{"formula": "Bi1 S3 Sb1", "case": "nanosheet, parallel-stacked bilayer, S on top of S", "xc": "PBE+D3(BJ)", "remark": "doubtful", "CBM depth below vacuum [eV]": 5.26}
{"formula": "TaWSiGe", "sg": "Pmm2", "case": "1 + 1 superlattice", "xc": "DFT-r2SCAN", "calculated E_g [eV]": 0.00}
{"formula": "Bi1 Sb1 Sn1 Te4", "case": "nanosheet, 2L, θ = 180°, Te atop Te", "xc": "DFT (LDA)", "remark": "doubtful", "CBM depth below vacuum [eV]": 4.54}
{"formula": "Mo1 S4 Ti1", "sg": "P-6m2, No. 187", "xc": "GFN1-xTB (tight binding)", "remark": "doubtful: it relaxed to a cell whose proportions differ from the given one's by over 8%", "elastic modulus C44 [GPa]": 3.42}
{"formula": "S1 Se1 Zr1", "sg": "I212121, No. 24", "xc": "DFT (LDA)", "remark": "doubtful: it includes the strain energy of another functional's geometry", "formation energy [eV per atom]": -1.12}
{"formula": "Al1 B1 In2 N4", "sg": "P3m1, No. 156", "case": "superlattice with a 1 + 1 repeat", "xc": "DFT-PBE", "formation energy [eV per atom]": -0.10}
{"formula": "Cd1 Se1 Te1 Zn1", "sg": "P3m1, No. 156", "case": "superlattice with a 1 + 1 repeat", "xc": "DFT-PBEsol", "volume per atom [Å³/atom]": 27.9}
{"formula": "Ge1 Se2", "sg": "P-3m1, No. 164", "xc": "r2SCAN+rVV10", "remark": "doubtful: it includes the strain energy of another functional's geometry", "formation energy [eV per atom]": -0.16, "lab value": "Ge1 Se2 (phase not stated): formation enthalpy -93.2 kJ/mol (298.15 K)"}
{"formula": "MgSn2I3Br3", "sg": "P31m", "case": "1 + 1 superlattice", "xc": "DFT (LDA)", "D_calc [g/cm^3]": 4.947, "average nearest-neighbor distance ⟨d_NN⟩ [angstrom]": 2.805, "a-axis length [angstrom]": 7.305, "lattice parameter c [angstrom]": 6.407, "average distance between Br and its 3 nearest neighbours [angstrom]": 2.857, "average distance between I and its 3 nearest neighbours [angstrom]": 3.034}
{"formula": "Br1 Hf2 I1 N2", "case": "nanosheet, bilayer, one layer rotated by 180°, I directly above N", "xc": "AM05", "remark": "doubtful", "CBM depth below vacuum [eV]": 4.81}
{"formula": "C3 N3 Nb2 Ta4", "sg": "P-62m, No. 189", "case": "superlattice with a 1 + 1 repeat", "xc": "DFT-PBEsol", "volume per atom [Å³/atom]": 10.9}
{"formula": "Ga1 Li1 S1 Se1", "sg": "P2/c, No. 13", "case": "superlattice with a 2 + 2 repeat", "xc": "PET-OMAD-S+D3(BJ) (machine-learned potential)", "volume per atom [Å³/atom]": 16.7}
{"formula": "ordered Mg0.5Cd0.5Te", "sg": "P-4m2, No. 115", "xc": "DFT-PBE", "volume per atom [Å³/atom]": 36.0}
{"formula": "Ag1 Au1 In2", "sg": "Pmma, No. 51", "xc": "DFT-PBEsol", "calculated E_g [eV]": 0.00}
{"formula": "cubic perovskite BaTiO3", "xc": "rigid-ion Morse (force field)", "volume per atom [Å³/atom]": 12.8, "lab value": "volume 13.14 Å³/atom (298 K, diffraction)"}
{"formula": "B4 Co1 Fe2 Ni1", "sg": "Pmm2, No. 25", "case": "superlattice with a 1 + 1 repeat", "xc": "PET-OMat-S (machine-learned potential)", "isotropic shear modulus μ (Hill approximation) [GPa]": 141.6, "Young's modulus (Voigt–Reuss–Hill average) [GPa]": 361.5}
{"formula": "wurtzite HgTe", "sg": "P63mc, No. 186", "xc": "PBE+D3", "remark": "doubtful", "calculated E_g [eV]": 0.00, "lab value": "HgTe (F-43m): band gap 0.0 eV (300 K)"}
{"formula": "Se2 W1", "case": "nanosheet", "xc": "DFT-r2SCAN", "ionization potential (IP) [eV]": 5.29}
{"formula": "SnSeTe", "case": "sheet, two layers, parallel, Te over Sn", "xc": "LDA (VWN)", "electronic density of states near the Fermi level (within about 0.2 eV) [states/eV per atom]": 0.434}
{"formula": "S2 Ti1", "case": "nanosheet, 2L, θ = 180°, S atop S", "xc": "PBE+D3(BJ)", "electronic density of states near the Fermi level (within about 0.2 eV) [states/eV per atom]": 0.137, "interlayer binding energy of the bilayer [J/m2]": 0.340}
{"formula": "Br2 Ni1", "case": "nanosheet, parallel-stacked bilayer, Br on top of Ni", "xc": "DFT (LDA)", "ionization potential (IP) [eV]": 6.04}
{"formula": "PdAu", "sg": "P-6m2", "xc": "DFT (LDA)", "D_calc [g/cm^3]": 16.30, "average nearest-neighbor distance ⟨d_NN⟩ [angstrom]": 2.781, "a-axis length [angstrom]": 2.781, "lattice parameter c [angstrom]": 4.613, "average distance between Pd and its 12 nearest neighbours [angstrom]": 2.796}
{"formula": "ordered In0.5Ga0.5Te", "case": "nanosheet, bilayer, one layer rotated by 180°, Te directly above In", "xc": "DFT (LDA)", "calculated lowest direct band-gap energy E_dir [eV]": 1.016}
{"formula": "ordered Cs0.5Rb0.5O", "sg": "Pmmn, No. 59", "case": "superlattice with a 3 + 3 repeat", "xc": "DFT-PBEsol", "formation energy [eV per atom]": -1.11}
{"formula": "Ge1 La1 Pt2 Si1", "sg": "P4/nmm, No. 129", "xc": "DFT (LDA)", "electronic density of states near the Fermi level (within about 0.4 eV) [states/eV per atom]": 0.519}
{"formula": "Co2 Sn1 V1", "sg": "Fm-3m, No. 225", "xc": "rSCAN", "max. atomic spin moment m_s [Bohr magnetons]": 1.159}
{"formula": "Hf1 S1 Se1", "case": "nanosheet", "xc": "DFT (LDA)", "remark": "doubtful", "ionization potential (IP) [eV]": 5.84}
{"formula": "Co1 Cu4 Ir1 Ni2", "sg": "Pm, No. 6", "case": "superlattice with a 1 + 1 repeat", "xc": "PET-OMat-S (machine-learned potential)", "B_0 [GPa]": 170}
{"formula": "Au3 Br1 P1 Rb1", "sg": "P3m1, No. 156", "xc": "SevenNet-l3i5 (machine-learned potential)", "elastic modulus C44 [GPa]": 7.58, "maximum zone-centre vibrational frequency of the computational cell [cm^-1]": 309.6}
{"formula": "ordered WSi0.5Ge0.5", "sg": "Pmm2, No. 25", "xc": "DFT-r2SCAN", "calculated E_g [eV]": 0.00}
{"formula": "Mo1 S2", "case": "nanosheet", "xc": "r2SCAN+rVV10", "CBM depth below vacuum [eV]": 4.23}
{"formula": "ordered GaP0.5Sb0.5", "sg": "P-4m2, No. 115", "xc": "revTPSS", "remark": "doubtful: so small a gap may close between the k-points", "calculated E_g [eV]": 0.06}